At the r²SCAN level, Zr₂CN in R-3m shows a density of 6.88 g/cm³, an energy above competing phases of 8 meV/atom, a cohesive energy of 7.47 eV/atom and a states at Fermi level of 0.25 per eV per atom.
At the r²SCAN level, Ta₄CN₃ in P6₃/mmc shows a net moment of 0.00 μB per atom.
At the r²SCAN level, the Ba₂PbWO₆(11-2) surface in C2/m shows an ionization potential of 5.69 eV.
At the r²SCAN level, YIrSi in Pnma shows a volume of 17.9 Å³ per atom.
According to r²SCAN+U+rVV10, the (001) surface of NaNi2CoO6 in P2/m (no spin) has a surface energy of 0.27 J/m².
At the r²SCAN level, the BaSr₃Cu₁₂O₁₆(001) surface in Immm shows an ionization potential of 2.10 eV.
At the r²SCAN level, Hf₃Os₂Au₂ in I4/mmm shows a volume of 17.5 Å³ per atom.
At the r²SCAN level, Bi₂TeO₆ in P2₁2₁2₁ shows an energy of formation of -1.26 eV per atom.
According to r²SCAN, Zr2Nb2C3As in P63/mmc has a surface energy of the lowest termination of the easiest face at the C-rich limit of 1.69 J/m² and a work function of the lowest termination of the easiest face at the C-rich limit of 3.76 eV.
When BaFeO4 (Pnma) is measured, the volume is 15.08 Å³/atom (diffraction). At the r²SCAN+U level, BaFeO4 in Pnma shows a volume of 15.2 Å³ per atom.
At the HSE level, KVF6 in R-3 shows a calculated band gap of 5.01 eV.
According to r²SCAN+rVV10, ScGaTeO₆ in P4₂nm has a mean electron mass of 0.43 electron masses.